PET-OMAD-S (machine-learned potential) run on Cd3STe2 (space group P-3m1) finished: atomic volume = 24.5 Å^3/atom
r2SCAN meta-GGA run on Re5Ga (space group Cmmm) finished: atomic volume = 14.7 Å^3/atom
mBEEF run on MoCl3 (space group R-3c) (remark: not the ground state) finished: atomic volume = 23.5 Å^3/atom; vs experimental value: MoCl3 (C2/c): volume 22.32 Å³/atom (diffraction)
r2SCAN0 run on CuAgZnGeS4 (space group I-4) finished: atomic volume = 20.0 Å^3/atom
r2SCAN meta-GGA run on ordered MgS0.5Se0.5 (space group P-4m2), under biaxial strain of +1% in the (100) plane finished: atomic volume = 24.6 Å^3/atom
optPBE-vdW run on GaPbS (space group R-3m) finished: atomic volume = 26.7 Å^3/atom
SCAN run on MgY3N (space group Pm-3m) finished: atomic volume = 23.0 Å^3/atom
r2SCAN meta-GGA run on In2S (space group Cmcm), under biaxial strain of -3% in the (001) plane finished: atomic volume = 23.4 Å^3/atom